HfZr2B6 (space group P6/mmm) was studied in r2SCAN meta-GGA, where its electron-phonon resistivity at 300 K equals 5.2 μΩ-cm. tetragonal titanium diantimonide (space group I4/mcm) was studied in r2SCAN meta-GGA, where its electron-phonon resistivity at 300 K equals 51.0 μΩ-cm. Within r2SCAN meta-GGA, rhombohedral Ni-Sn compound Ni3Sn4 (space group R-3m) is found to have an electron-phonon resistivity at 300 K of 7.0 μΩ-cm. Experiment gives Ni3Sn4 (C2/m) a resistivity of 28.5 μΩ cm (polycrystal, 295 K, van der Pauw). Ca3Pd7Zn2 (space group R-3m) was studied in r2SCAN meta-GGA, where its electron-phonon resistivity at 300 K equals 17.0 μΩ-cm. Y2GaP (space group Cmcm) was studied in r2SCAN meta-GGA, where its electron-phonon resistivity at 300 K equals 39.0 μΩ-cm. TaGa3 (space group I4/mmm) was studied in PBEsol+SOC, where its electron-phonon resistivity at 300 K equals 38.0 μΩ-cm. Within GGA-PBEsol, hexagonal Mn-Pt-Al compound MnPtAl (space group P63/mmc) is found to have an electron-phonon resistivity at 300 K of 13.0 μΩ-cm. Within r2SCAN meta-GGA, tetragonal lanthanum gallium chloride (La3Ga4Cl) (space group I4/mcm) is found to have an electron-phonon resistivity at 300 K of 52.0 μΩ-cm. Within r2SCAN meta-GGA, tetragonal platinum silicide (space group I4/mcm) is found to have an electron-phonon resistivity at 300 K of 20.0 μΩ-cm. In experiments on PtSi (Pnma), the resistivity is 35 μΩ cm. Within PBEsol+SOC, hexagonal La-Mg-Pt-Cu compound La3Mg3Pt2Cu (space group P-62m) is found to have an electron-phonon resistivity at 300 K of 59.0 μΩ-cm. Within r2SCAN meta-GGA, cubic hafnium germanide (HfGe) (space group Fm-3m) is found to have an electron-phonon resistivity at 300 K of 24.0 μΩ-cm. Experimentally, HfGe (Pnma) has a resistivity of 160 μΩ cm (polycrystal, 293 K, four-probe). CrB-type manganese monoboride was studied in GGA-PBEsol, where its electron-phonon resistivity at 300 K equals 19.0 μΩ-cm. Experiment gives MnB (Pnma) a resistivity of 57 μΩ cm (293 K).